r²SCAN run on triclinic rubidium dichromate (Rb₂Cr₂O₇) [P-1, #2] finished: enthalpy of formation = -2.03 eV per atom
r2SCAN shifted to the HSE06 gap run on Y2ZrSe5 [Pnma] finished: zero-frequency electronic refractive index = 3.02, ion-clamped dielectric constant = 9.11, refractive index at 589 nm = 3.48, double refraction at long wavelengths = 0.068, birefringence at a wavelength of 589 nm = 0.168, photon energy hν at the 1 per micron onset of direct absorption = 2.03 eV
r²SCAN run on rhombohedral indium (In) [R-3m, #166] finished: V/N = 27.2 Å³ per atom; vs experiment: In (I4/mmm): volume 25.49 Å³/atom (diffraction)
r²SCAN run on VMo3P2 [Immm] finished: mean Bader basin volume V_Bader of V = 9.0 Å³, mean Bader basin volume V_Bader of Mo = 14.2 Å³, mean Bader basin volume V_Bader of P = 15.3 Å³
r²SCAN run on orthorhombic Ag₃ZnAl₄ [Immm, #71] finished: Fermi-level DOS projected onto Ag 4d orbitals (per eV per Ag atom) = 0.056, Fermi-level DOS projected onto Zn 3d orbitals (per eV per Zn atom) = 0.004, Fermi-level DOS projected onto Al 3p orbitals (per eV per Al atom) = 0.30
r²SCAN run on triclinic GdCuW₂O₈ [P-1, #2] finished: per-atom electron population of the occupied Gd(5d) states = 1.1, normalized first moment of the occupied Gd 5d projected density of states about the VBM = -5.21 eV, per-atom electron population of the occupied Gd(4f) states = 7.1, normalized first moment of the occupied Gd 4f projected density of states about the VBM = -4.42 eV, per-atom electron population of the occupied Cu(3d) states = 9.7, normalized first moment of the occupied Cu 3d projected density of states about the VBM = -0.65 eV
r2SCAN+rVV10 run on Ga3AsSe3 [Cm] finished: V/N = 24.1 Å³ per atom
r²SCAN run on tetragonal V₂MnRu₅ [I4/mmm, #139] finished: width of the hyperbolic frequency range = 0.00 eV, mean interband ε″ (800–2500 nm) = 66
r²SCAN run on tetragonal LaMgZn₂Al [I-4m2, #119] finished: magnitude of the Mg quadrupole coupling constant = 4.10 MHz, position of the highest-frequency peak in the magnesium NQR spectrum = 1.23 MHz, principal component of the electric field gradient at the zinc site = -1.42 ×10²¹ V/m², Zn quadrupolar asymmetry parameter ηQ = 0.17, magnitude of the Zn quadrupole coupling constant = 4.20 MHz, position of the highest-frequency peak in the zinc NQR spectrum = 1.25 MHz
r²SCAN run on tetragonal Zr₃Ru₂Rh [P4/mmm, #123] finished: Re(ε) at 633 nm = 0.73, imaginary part of the dielectric function at 633 nm = 18
r²SCAN run on orthorhombic Ba₃InAlSn₂ [Imm2, #44] finished: DOS(EF) (with SOC) = 0.36 per eV per atom
r2SCAN+rVV10 run on orthorhombic C₆H₇BrO₃ [P2₁2₁2₁, #19] finished: per-atom electron population of the occupied Br(4p) states = 5.0, normalized first moment of the occupied Br 4p projected density of states about the VBM = -1.88 eV